DFT results

When Fe(OH)Cl₂·H₂O [P1̄, no. 2] is calculated with r2SCAN+rVV10, the magnetic moment per atom is 0.00 Bohr magnetons per atom.

We ran HSE06 on AgAlS₂ (silver aluminum sulfide) [P4̄m2, no. 115] and found that its calculated band gap is 2.69 eV. In the lab, AgAlS2 (I-42d) shows a band gap of 3.19 eV (single crystal, 300 K, thermoreflectance).

We ran r2SCANh on cotunnite-type ZrO₂ and found that its ΔHf is -3.69 eV atom⁻¹. In the lab, ZrO2 (monoclinic, P21/c) shows a formation enthalpy of -258.1 kcal/mol.

When BaBe₂As₂ (barium beryllium arsenide) [I4/mmm, no. 139] is calculated with r2SCAN+rVV10, the average volume per atom is 19.6 Å^3/atom.

We ran r2SCAN+D4 on (SCl2)(POCl3) [P1] and found that its mass per unit volume is 2.06 g/cm³ and its energy above the convex hull of competing phases is 42 meV per atom.

We ran r²SCAN on TlNp2O6 [P4/nmm] and found that its mass per unit volume is 8.24 g/cm³ and its E_coh is 5.85 eV atom⁻¹.

When ZnThSnBr₈ (zinc thorium tin bromide) [I4̄, no. 82] is calculated with r²SCAN, the average volume per atom is 31.5 Å^3/atom.

When Ca₅Li₂B₂N₆ [P2/m, no. 10] is calculated with r²SCAN, the calculated band gap is 1.14 eV.

We ran r2SCAN+rVV10 on Cs₂PdF₄ (cesium palladium fluoride) [P4₂/mnm, no. 136] and found that its average volume per atom is 23.2 Å^3/atom.

When Mn2WO6 [P-31c] is calculated with PBE, the average volume per atom is 10.8 Å^3/atom.

When half-Heusler ScPdBi [F-43m] is calculated with r2SCAN+rVV10, the K0 is 100 GPa.

When Li₃EuMoN₄ (lithium europium molybdenum nitride) [P4̄3m, no. 215] is calculated with r²SCAN, the ΔHf is -0.74 eV atom⁻¹.